Calculated properties

monoclinic WZnO4 by HSEsol -> compression modulus 168 GPa; vs expt.: bulk modulus 145 GPa (wolframite)
CaPtO3 (Cmcm) by MS2 -> compression modulus 165 GPa
calcium boride (CaB6) (Pm-3m) by GGA-PBEsol -> compression modulus 154 GPa; vs expt.: bulk modulus 170 GPa (powder, synchrotron XRD in a diamond anvil cell at room temperature)
Ni31Si12 (P321) by revPBE -> compression modulus 189 GPa
wurtzite AlN (P63mc) by HSE -> compression modulus 212 GPa; vs expt.: bulk modulus 201 GPa (ceramic, hot pressed, 1% porosity)
V (Im-3m) by PET-OMAD, Reuss's bound at 300 K, on a structure that the potential relaxed and DFT didn't -> compression modulus 159 GPa; vs expt.: bulk modulus 160 GPa (298 K)
CaCu5-type Ni5La (P6/mmm) by BEEF-vdW -> compression modulus 125 GPa; vs expt.: bulk modulus 126.8 GPa (single crystal)
kieserite-type FeSO4·H2O by vdW-DF-cx -> compression modulus 51 GPa; vs expt.: bulk modulus 45 GPa (high-pressure diffraction)
RbTi2P3O12 (R-3c) by rVV10, Reuss's bound, as under hydrostatic pressure -> compression modulus 112 GPa; vs expt.: bulk modulus 104 GPa (R-3c, single crystal, high-pressure single-crystal XRD)
Ni2SiO4 (Fd-3m) by r2SCAN+U -> compression modulus 224 GPa; vs expt.: bulk modulus 223 GPa (γ (spinel), isothermal, Birch-Murnaghan fit with K' fixed at 4, static compression)
rock-salt EuTe (Fm-3m) by PBE0 -> compression modulus 35 GPa; vs expt.: bulk modulus 40 GPa
mcconnellite (CrCuO2) by SCAN -> compression modulus 178 GPa; vs expt.: bulk modulus 156.7 GPa (powder, high-pressure X-ray diffraction)
C15 Fe2Zr by optB88-vdW -> compression modulus 159 GPa; vs expt.: bulk modulus 129 GPa (polycrystal, sound velocities)
YAG (Al5Y3O12) (Ia-3d) by r²SCAN -> compression modulus 187 GPa; vs expt.: bulk modulus 180.3 GPa (garnet)
alpha-AlO2H by LAK -> compression modulus 153 GPa; vs expt.: bulk modulus 145.3 GPa (ultrasonics by Haussühl)
alpha-AgGaO2 (R-3m), on the r2SCAN structure by AFQMC, under hydrostatic pressure (remark: in a supercell of 12 atoms, carried to the infinite crystal by the RPA) -> compression modulus 150 GPa; vs expt.: bulk modulus 172 GPa (delafossite, powder, high-pressure X-ray diffraction)
rock-salt NaCl (Fm-3m) by LAK -> compression modulus 32 GPa; vs expt.: bulk modulus 26.6 GPa (4.2 K)
zircon-type LuPO4 (I41/amd) by B3LYP -> compression modulus 148 GPa; vs expt.: bulk modulus 169.3 GPa (Hill average of elastic constants measured by Brillouin scattering)
siderite (FeCO3) (R-3c) by HSE -> compression modulus 118 GPa; vs expt.: bulk modulus 120 GPa (siderite, 298 K)
brucite Mg(OH)2 (P-3m1) by r2SCAN, Reuss's bound, as under hydrostatic pressure -> compression modulus 48 GPa; vs expt.: bulk modulus 39.6 GPa (brucite (CdI2-type, trigonal), 300 K, synchrotron powder X-ray diffraction under pressure)
TiCaSiO5 (C2/c) by vdW-DF-cx, Reuss's bound, as under hydrostatic pressure -> compression modulus 125 GPa; vs expt.: bulk modulus 131.4 GPa (titanite A2/a, isothermal, high-pressure A2/a phase, fit to data above 3.6 GPa, K' fixed at 4, high-pressure X-ray diffraction)
cerium nickel carbide (CeNiC2) (Amm2) by r²SCAN -> compression modulus 140 GPa
strontianite (SrCO3) by r2SCANh -> compression modulus 66 GPa; vs expt.: bulk modulus 64 GPa (Brillouin scattering)
manganese boride (MnB4) (P21/c) by LAK -> compression modulus 269 GPa; vs expt.: bulk modulus 254 GPa (monoclinic, Peierls-distorted, synchrotron powder X-ray diffraction in diamond anvil cell)
chalcopyrite AlCuS2 by RPBE -> compression modulus 71 GPa; vs expt.: bulk modulus 99 GPa (300 K, X-ray diffraction under pressure)
lillianite Bi2Pb3S6 by rev-vdW-DF2 -> compression modulus 53 GPa
Al2ZnO4 spinel (Fd-3m) by HSEsol -> compression modulus 222 GPa; vs expt.: bulk modulus 207 GPa (gahnite, spinel, 298 K, isothermal, K' fixed at 4, high-pressure X-ray diffraction)
mullite-type PbAlO4B by HSE06+D3, Reuss's bound, as under hydrostatic pressure -> compression modulus 86 GPa
K2Zn(CN)4 (Fd-3m) by HSEsol -> compression modulus 18 GPa
lithium nitride (LiN3) (C2/m) by optB88-vdW, Reuss's bound, as under hydrostatic pressure -> compression modulus 35 GPa; vs expt.: bulk modulus 19.1 GPa (equation of state)
LiGdF4 (I41/a) by r²SCAN -> compression modulus 84 GPa; vs expt.: bulk modulus 76 GPa (Birch-Murnaghan fit)
rock salt YbTe by vdW-DF2 -> compression modulus 35 GPa; vs expt.: bulk modulus 46 GPa (298 K)